Zn7Ni8VO16 in R-3m; r2SCAN+U; largest atomic moment 2.29 μB; magnetisation 0.00 T; lead of parallel spins over the best other order -3 meV per magnetic atom
HfTiRe in P4/nmm; r2SCAN meta-GGA; largest atomic moment 0.27 μB; magnetisation 0.00 T; size of the spin polarisation at Fermi level 0.00 %; lead of parallel spins over the best other order -25 meV per magnetic atom
Li₂TiVO₅ in P4/nmm; r2SCAN+U (remark: the magnetic order is undecided); largest atomic moment 0.70 μB; magnetisation 0.00 T; lead of parallel spins over the best other order 0.0 meV per magnetic atom
Mn3ZnC in Pm-3m; r2SCAN meta-GGA (remark: the magnetic order is undecided); largest atomic moment 3.07 μB; size of the spin polarisation at Fermi level 12 %; lead of parallel spins over the best other order 1 meV per magnetic atom; vs experiment: ordered moment = 1.6 μB (cubic, for Mn, ferromagnetic cubic phase, between 233 K and 380 K)
MnCoAl₂ in I4/mmm; r2SCAN meta-GGA (remark: the magnetic order is undecided); largest atomic moment 3.12 μB; magnetisation 0.00 T; size of the spin polarisation at Fermi level 0.00 %; lead of parallel spins over the best other order -46 meV per magnetic atom
HfCo₂Al₅ in I4/mmm; r2SCAN meta-GGA (remark: the magnetic order is undecided); largest atomic moment 0.26 μB; magnetisation 0.04 T; size of the spin polarisation at Fermi level 21 %; lead of parallel spins over the best other order 4 meV per magnetic atom
Li₁₈Ta₁₇TcO₃₆ in P3m1; r2SCAN meta-GGA (remark: the magnetic order is undecided); largest atomic moment 1.41 μB; magnetisation 0.03 T; lead of parallel spins over the best other order 0.0 meV per magnetic atom
Ca₂RuO₄ (dicalcium ruthenate) in Pbca; r2SCAN meta-GGA; largest atomic moment 1.10 μB; magnetisation 0.00 T; lead of parallel spins over the best other order -2 meV per magnetic atom; vs experiment: ordered moment = 1.3 μB (for Ru, by neutron diffraction, on a powder)
Lu₂FeC₄ in Ibam; r2SCAN+rVV10; largest atomic moment 0.46 μB; magnetisation 0.00 T; size of the spin polarisation at Fermi level 0.00 %; lead of parallel spins over the best other order -6 meV per magnetic atom
Pb₇Ga₁₆CrTe₁₆Se₁₆ in C2; HSEsol (remark: the magnetic order is undecided); largest atomic moment 3.65 μB; magnetisation 0.03 T
YRuO3 in Pnma; r2SCANh; largest atomic moment 0.61 μB; magnetisation 0.00 T; lead of parallel spins over the best other order -18 meV per magnetic atom; vs experiment: ordered moment = 0.33 μB (for Ru, 1.7 K, neutron powder diffraction)
Ba₃VO₅ in I4/mcm; r2SCAN+U+rVV10 (remark: the magnetic order is undecided); largest atomic moment 0.71 μB; magnetisation 0.00 T; lead of parallel spins over the best other order 0.0 meV per magnetic atom